Benchmark for MgAg (Pm-3m)

Formation energy: calculated: DFT-LDA -0.273 eV/atom; revPBE -0.26 eV/atom; MACE-MPA-0 (machine-learned potential) -0.251 eV/atom | measured: -37.6 kJ/mol, or -0.195 eV/atom (formation enthalpy, B2); -36.9 kJ/mol, or -0.191 eV per atom (formation enthalpy, at 273 K, by solution calorimetry); -37 kJ/mol, or -0.19 eV/atom (formation enthalpy); -36.9 kJ/mol, or -0.1912 eV/atom (formation enthalpy, 273 K, tin solution calorimetry)
Lattice constant a: calculated: DFT-LDA 3.239 Å | measured: 3.28 Å (diffraction)
Density: calculated: DFT-LDA 6.456 g/cm³ | measured: 6.013 g/cm³ (beta', single crystal, 350 K); 6.089 g/cm³ (beta', single crystal, 150 K); 6.111 g/cm³ (beta', single crystal, 77 K); 6.042 g/cm³ (single crystal, 298 K)